Computed values

Calculations on a (010)-oriented surface of Ir1 La2 Mg1 O6 (P2$_{1}$/c) (8.4 Å film) with r2SCAN yield a magnetization M of 0.10 μB per atom. With HSE06, we obtain for a (110) film of Cu8Sb (about 11 Å thick, with Mn for the outermost Cu) a magnetization M of 1.43 μB per atom. With mBEEF, we obtain for Ga4 In1 Ir1 Nd1 (P4/mmm) a magnetization M of 0.47 μB per atom. With HSE06, we obtain for a (001)-oriented surface of Ca2 Fe1 N2 (C2/m) (5.6 Å film) (remark: not the ground state) a magnetization M of 0.54 μB per atom. Calculations on a 2D sheet of Cl1 Cr1 S1 (P3m1) (3 layers) with r2SCAN+rVV10 yield a magnetization M of 1.00 μB per atom. With HSEsol, we obtain for N2 Te1 U2 (I4/mmm) a magnetization M of 0.80 μB per atom. Calculations on a (010)-oriented surface of Co7 Ga3 (C2/m) (8.1 Å film) with HSE06 (remark: doubtful: the cells may be in different spin or electronic states, so their differences needn't come from the stated change) yield a magnetization M of 1.28 μB per atom. Calculations on a (111)-oriented surface of AuCu3-type TmPt$_{3}$ (4.7 Å film) with LDA (VWN) yield a magnetization M of 0.42 μB per atom. Calculations on a (0001)-oriented film of Co3 Fe2 (about 8 Å thick ({111} on the underlying cubic axes), with Mn for the outermost Co) with WC yield a magnetization M of 2.43 μB per atom. Experiment gives Fe0.6Ni0.4 (alloy, Fm-3m) a saturation moment per atom of 1.673 μB (5 K, SQUID magnetometry). With r2SCAN, we obtain for Fe3 Ni2 (Pmna) a magnetization M of 1.95 μB per atom. With HISS, we obtain for a (100)-oriented surface of Br5 Cs2 F1 Re1 (I4mm) (14.9 Å film) (remark: not the ground state) a magnetization M of 0.33 μB per atom. With r2SCAN+rVV10, we obtain for a 2D sheet of Cl6 Mg2 Mn1 (C2/m) (2 layers) a magnetization M of 0.56 μB per atom. With HSE06, we obtain for a (100)-oriented surface of Fe1 Hg1 O1 (C2/m) (4.3 Å film) a magnetization M of 1.33 μB per atom. With HSE06, we obtain for Mn4 Se8 Ti1 Zr1 (P$\bar{1}$) a magnetization M of 1.43 μB per atom. With PBEsol, we obtain for a (100)-oriented surface of Co1 Cu4 Pt2 (Immm) (4.0 Å film) a magnetization M of 0.35 μB per atom. Calculations on a (001)-oriented surface of O4 Sb1 V1 (P2$_{1}$/c) (5.2 Å film) with HSE06 (remark: not the ground state) yield a magnetization M of 0.00 μB per atom.